First-principles data

formula & space group & case & lab value & method & result \\
\hline
ordered Ta0.5Nb0.5MoAs2 & Pm & - & - & DFT-PBE & lattice parameter a 6.118 Å; b-axis length 3.455 Å; c-axis lattice parameter 6.529 Å; mass density 9.209 g/cm^3; mean distance to the closest neighbouring atom 2.555 Å; conventional unit cell angle β 90.67 deg \\
CrNbS2Se2 & P2/m & -2.4% uniaxial deformation along [010] & - & rev-vdW-DF2 & lattice parameter a 5.802 Å; b-axis length 3.317 Å; c-axis lattice parameter 6.016 Å; mass density 5.263 g/cm^3; mean distance to the closest neighbouring atom 2.424 Å; distance from selenium to the closest atom in its first coordination shell 2.512 Å \\
PbSiGe2 & P3m1 & under 1.5 GPa & - & DFT-PBE & lattice parameter a 4.162 Å; c-axis lattice parameter 7.013 Å; mass density 6.008 g/cm^3; mean distance to the closest neighbouring atom 2.499 Å; distance from germanium to the closest atom in its first coordination shell 2.416 Å; distance from Ge to its farthest first-shell neighbor 2.745 Å \\
GaBP2 & P3m1 & -1% uniaxial deformation along [0001] & - & DFT-PBE & lattice parameter a 3.530 Å; c-axis lattice parameter 5.898 Å; mass density 3.718 g/cm^3; mean distance to the closest neighbouring atom 2.083 Å; distance from phosphorus to the closest atom in its first coordination shell 1.973 Å; distance from P to its farthest first-shell neighbor 2.340 Å \\
Mn4Zr3Si6 & I4/mmm & - & - & DFT-PBE & lattice parameter a 3.708 Å; c-axis lattice parameter 28.74 Å \\
TmCo12B6 & R-3m & - & a = 9.435, c = 7.417 Å (SrNi12B6 type, 298 K) & DFT-PBE & lattice parameter a 9.365 Å; c-axis lattice parameter 7.380 Å \\
ordered Sn0.25Si0.75O2 & C2 & - & - & DFT (LDA) & lattice parameter a 6.980 Å; b-axis length 6.922 Å; c-axis lattice parameter 7.045 Å; mass density 3.229 g/cm^3; mean distance to the closest neighbouring atom 1.641 Å; conventional unit cell angle β 90.21 deg \\
WMoP2I2 & Pmc21 & at 1 GPa & - & r2SCAN+D3(BJ) & lattice parameter a 3.419 Å; b-axis length 12.48 Å; c-axis lattice parameter 6.161 Å; mass density 7.525 g/cm^3; mean distance to the closest neighbouring atom 2.520 Å; distance from tungsten to the closest atom in its first coordination shell 2.417 Å \\
ordered MoS1.25Te0.75 & Pm & +1% uniaxial deformation along [010] & - & PBE+D3(BJ) & lattice parameter a 5.641 Å; b-axis length 3.305 Å; c-axis lattice parameter 12.80 Å; mass density 6.448 g/cm^3; mean distance to the closest neighbouring atom 2.480 Å; distance from tellurium to the closest atom in its first coordination shell 2.688 Å \\
NaCuO & I4/mmm & -1% equibiaxial strain in (001) & unstrained NaCuO (I4/mmm): a = 8.87, c = 4.67 Å (diffraction) & DFT-PBEsol & lattice parameter a 8.661 Å; c-axis lattice parameter 4.716 Å; mass density 3.850 g/cm^3; mean distance to the closest neighbouring atom 1.989 Å; distance from sodium to the closest atom in its first coordination shell 2.329 Å; distance from Na to its farthest first-shell neighbor 2.369 Å \\
TiWN2 & R-3m & - & - & DFT-PBE & lattice parameter a 3.007 Å; c-axis lattice parameter 15.19 Å; mass density 10.88 g/cm^3; mean distance to the closest neighbouring atom 2.133 Å \\
WSeTe & - & sheet, +2% uniaxial strain in its plane, at right angles to a shortest lattice vector & - & DFT-PBEsol & lattice parameter a 3.366 Å; b-axis length 5.940 Å; mean distance to the closest neighbouring atom 2.589 Å; separation of the outermost nuclei along the surface normal 3.740 Å; distance from tungsten to the closest atom in its first coordination shell 2.529 Å; distance from W to its farthest first-shell neighbor 2.717 Å \\
Re3Ir & I4/mmm & +1% equibiaxial strain in (001) & - & DFT (r2SCAN) & lattice parameter a 3.914 Å; c-axis lattice parameter 7.684 Å; mass density 21.18 g/cm^3; mean distance to the closest neighbouring atom 2.742 Å; distance from iridium to the closest atom in its first coordination shell 2.742 Å; distance from Ir to its farthest first-shell neighbor 2.767 Å \\
PtPdNi2 & C2/m & +1% uniaxial deformation along [100] & - & DFT-PBEsol & lattice parameter a 8.574 Å; b-axis length 2.662 Å; c-axis lattice parameter 4.603 Å; mass density 13.48 g/cm^3; mean distance to the closest neighbouring atom 2.595 Å; distance from palladium to the closest atom in its first coordination shell 2.614 Å \\
rock-salt YN & Fm-3m & - & a = 4.894 Å (diffraction), density 5.9 g/cm³ (cubic, theoretical (fully dense) density) & DFT-PBEsol & lattice parameter a 4.856 Å; mass density 5.968 g/cm^3; mean distance to the closest neighbouring atom 2.428 Å; distance from nitrogen to the closest atom in its first coordination shell 2.428 Å; distance from N to its farthest first-shell neighbor 2.428 Å \\
Ga3Al3N5P & P3m1 & -0.5% uniaxial deformation along [1-100] & - & DFT-PBE & lattice parameter a 3.255 Å; c-axis lattice parameter 16.21 Å; mass density 4.354 g/cm^3; mean distance to the closest neighbouring atom 1.973 Å; distance from phosphorus to the closest atom in its first coordination shell 2.225 Å; distance from P to its farthest first-shell neighbor 2.387 Å \\
ordered InP0.5Sb0.5 & P-4m2 & - & - & DFT-PBE & lattice parameter a 4.445 Å; c-axis lattice parameter 6.315 Å; mass density 5.088 g/cm^3; mean distance to the closest neighbouring atom 2.684 Å \\
Sn4S5Se3 & P3m1 & - & - & PBE+D3(BJ) & lattice parameter a 3.725 Å; c-axis lattice parameter 23.60 Å; mass density 5.106 g/cm^3; mean distance to the closest neighbouring atom 2.631 Å; distance from selenium to the closest atom in its first coordination shell 2.691 Å; distance from Se to its farthest first-shell neighbor 2.698 Å \\
CaCoHg & Pmc21 & - & - & DFT-PBE & lattice parameter a 3.933 Å; b-axis length 8.642 Å; c-axis lattice parameter 8.360 Å \\
ScCuS2 & P3m1 & -1.6% uniaxial deformation along [0001] & unstrained ScCuS2 (trigonal, P3m1): a = 3.729, c = 6.099 Å & DFT-PBEsol & lattice parameter a 3.719 Å; c-axis lattice parameter 5.822 Å; mass density 4.111 g/cm^3; mean distance to the closest neighbouring atom 2.316 Å; distance from sulfur to the closest atom in its first coordination shell 2.234 Å; distance from S to its farthest first-shell neighbor 2.522 Å \\
In2BAs3 & P3m1 & -1% uniaxial strain along [0001] & - & DFT-PBEsol & lattice parameter a 4.007 Å; c-axis lattice parameter 9.936 Å; mass density 5.591 g/cm^3; mean distance to the closest neighbouring atom 2.352 Å; distance from indium to the closest atom in its first coordination shell 2.548 Å; distance from In to its farthest first-shell neighbor 2.604 Å \\
NbVO5 & Pmn21 & -1% uniaxial deformation along [010] & - & DFT (r2SCAN) & lattice parameter a 3.704 Å; b-axis length 3.965 Å; c-axis lattice parameter 12.38 Å; mass density 4.089 g/cm^3; mean distance to the closest neighbouring atom 1.769 Å; distance from niobium to the closest atom in its first coordination shell 1.778 Å \\
In5GaP6 & P-4m2 & +1% uniaxial strain along [001] & - & DFT-PBEsol & lattice parameter a 4.085 Å; c-axis lattice parameter 17.59 Å; mass density 4.692 g/cm^3; mean distance to the closest neighbouring atom 2.504 Å; distance from gallium to the closest atom in its first coordination shell 2.410 Å; distance from Ga to its farthest first-shell neighbor 2.410 Å \\
ordered W0.25Mo0.75Se1.5Te0.5 & P3m1 & +2% uniaxial deformation along [1-100] & - & rev-vdW-DF2 & lattice parameter a 3.406 Å; c-axis lattice parameter 26.50 Å; mass density 7.582 g/cm^3; mean distance to the closest neighbouring atom 2.577 Å; distance from selenium to the closest atom in its first coordination shell 2.542 Å; distance from Se to its farthest first-shell neighbor 2.575 Å \\
Li2Cr3OsO8 & R3m & - & - & PBE+U & lattice parameter a 6.006 Å; c-axis lattice parameter 14.69 Å \\
HfNb2WN4 & Pmm2 & +0.5% equibiaxial strain in (001) & - & DFT-PBEsol & lattice parameter a 2.972 Å; b-axis length 5.588 Å; c-axis lattice parameter 5.091 Å; mass density 11.87 g/cm^3; mean distance to the closest neighbouring atom 2.174 Å; distance from niobium to the closest atom in its first coordination shell 2.183 Å \\
Ag2S & Cmcm & -1.2% biaxial strain in the (100) plane & unstrained Ag2S (acanthite, III, monoclinic, P21/c): density 7.248 g/cm³ (298 K, X-ray density) & DFT-PBEsol & lattice parameter a 4.694 Å; b-axis length 6.855 Å; c-axis lattice parameter 7.111 Å; mass density 7.194 g/cm^3; mean distance to the closest neighbouring atom 2.422 Å; distance from silver to the closest atom in its first coordination shell 2.394 Å \\
LaAsS3 & P21/m & - & - & DFT-PBE & lattice parameter a 5.385 Å; b-axis length 6.476 Å; c-axis lattice parameter 6.894 Å; mass density 4.448 g/cm^3; mean distance to the closest neighbouring atom 2.398 Å; conventional unit cell angle β 105.7 deg \\
ordered Hf0.5Ti0.5Si & Pmc21 & -0.75% equibiaxial strain in (001) & - & DFT-PBE & lattice parameter a 3.691 Å; b-axis length 5.104 Å; c-axis lattice parameter 6.794 Å; mass density 7.331 g/cm^3; mean distance to the closest neighbouring atom 2.527 Å; distance from titanium to the closest atom in its first coordination shell 2.647 Å \\
ordered Mg0.125Zn0.875O & P3m1 & -2% equibiaxial strain in (0001) & - & DFT-PBEsol & lattice parameter a 3.179 Å; c-axis lattice parameter 21.24 Å; mass density 5.448 g/cm^3; mean distance to the closest neighbouring atom 1.960 Å; distance from magnesium to the closest atom in its first coordination shell 1.944 Å; distance from Mg to its farthest first-shell neighbor 1.970 Å \\
Rb2GeSe3 & C2/m & -2.4% uniaxial strain along [001] & Rb2GeSe3 (C2/m): a = 13.885, b = 7.133, c = 9.984 Å (X-ray diffraction, on the paper's own axes) & DFT-PBEsol & lattice parameter a 13.77 Å; b-axis length 7.087 Å; c-axis lattice parameter 9.746 Å; mass density 4.006 g/cm^3; mean distance to the closest neighbouring atom 2.684 Å; distance from selenium to the closest atom in its first coordination shell 2.308 Å \\
yttrium tantalate (YTaO4) & P-4m2 & under 1.5 GPa & YTaO4 (phase not stated) at ambient pressure: density 7.5 g/cm³ (Nb-activated phosphor) & DFT-PBEsol & lattice parameter a 3.549 Å; c-axis lattice parameter 5.315 Å; mass density 8.281 g/cm^3; mean distance to the closest neighbouring atom 2.096 Å; distance from tantalum to the closest atom in its first coordination shell 2.022 Å; distance from Ta to its farthest first-shell neighbor 2.265 Å \\